First-principles data

- gamma-tellurium dioxide (P2₁2₁2₁, #19), applied [010]–[001] shear of +4.5%: GGA-PBEsol lowest optical phonon frequency at Γ (imaginary shown as negative) 56.19 cm-1, mean clamped-ion dielectric constant 5.447, direction-averaged n(0) 2.334; vs lab value: unstrained TeO2 (alpha, tetragonal paratellurite, P41212): electronic permittivity 5.38 (single crystal, along c, 300 K, FT-IR reflectance); unstrained TeO2 (phase not stated): refractive index 2.26 (single crystal, at 630 nm, anomalous Bragg diffraction geometry)